InGaSSe [No. 12], Al_Ga, site fraction 1/6
functional: r2SCAN+D3(BJ)
unit-cell parameter a: 10.71 Å
unit-cell edge length b: 3.850 Å
length of lattice vector c: 10.09 Å
average nearest-neighbor distance at the 4-coordinate dopant site: 2.409 Å
ΔV_atom/V_atom: -0.004 %

TiTaC2 [No. 99], Hf_Ta (site 3 of 3), site fraction 1/12
functional: DFT-r2SCAN
unit-cell parameter a: 3.122 Å
length of lattice vector c: 13.21 Å
average nearest-neighbor distance at the 6-coordinate dopant site: 2.237 Å
ΔV_atom/V_atom: 0.553 %

Sc2HfRh9 [No. 123]
functional: DFT-r2SCAN
unit-cell parameter a: 3.906 Å
length of lattice vector c: 11.70 Å

kesterite-type Cu2ZnGeTe4, Ni_Cu (site 2 of 2), site fraction 1/10
functional: DFT-r2SCAN
unit-cell parameter a: 6.012 Å
length of lattice vector c: 11.97 Å
average nearest-neighbor distance at the 4-coordinate dopant site: 2.480 Å
ΔV_atom/V_atom: -0.532 %

Ba4B2N4O [No. 64]
functional: DFT-HSE06
unit-cell parameter a: 15.76 Å
unit-cell edge length b: 7.288 Å
length of lattice vector c: 7.317 Å
measured: a = 15.753, b = 7.291, c = 7.319 Å (diffraction, on the paper's own axes)

PdNiCuGa [No. 119], Zn_Ga, site fraction 1/8
functional: DFT-r2SCAN
unit-cell parameter a: 3.860 Å
length of lattice vector c: 6.742 Å
average nearest-neighbor distance at the 12-coordinate dopant site: 2.619 Å
ΔV_atom/V_atom: -0.133 %

SnPtS4 [No. 156]
functional: rev-vdW-DF2
unit-cell parameter a: 3.621 Å
length of lattice vector c: 11.14 Å

ScAgTe2 [No. 113]
functional: DFT-HSE06
unit-cell parameter a: 6.919 Å
length of lattice vector c: 4.475 Å
mass per unit volume: 6.324 g/cm3
average distance from each atom to its closest neighbor: 2.844 Å
minimum interatomic distance: 2.816 Å

LaCo2GeN [No. 63]
functional: DFT-r2SCAN
unit-cell parameter a: 3.816 Å
unit-cell edge length b: 11.08 Å
length of lattice vector c: 6.900 Å
mass per unit volume: 7.820 g/cm3
average distance from each atom to its closest neighbor: 2.126 Å
mean Ge–neighbor distance (6 nearest neighbors): 2.433 Å

In2GaAlAs4 [Pm], Te substituting for As (next to 1 Ga and 3 In), 1 in 16
functional: DFT-r2SCAN
unit-cell parameter a: 6.909 Å
unit-cell edge length b: 4.166 Å
length of lattice vector c: 7.257 Å
average nearest-neighbor distance at the 4-coordinate dopant site: 2.813 Å
ΔV_atom/V_atom: 2.084 %

PtGeTe [P213]
functional: DFT-r2SCAN
unit-cell parameter a: 6.296 Å
mass per unit volume: 10.52 g/cm3
average distance from each atom to its closest neighbor: 2.580 Å
minimum interatomic distance: 2.538 Å

TaMo4Si3 [No. 15]
functional: DFT-r2SCAN
unit-cell parameter a: 10.88 Å
unit-cell edge length b: 9.669 Å
length of lattice vector c: 4.981 Å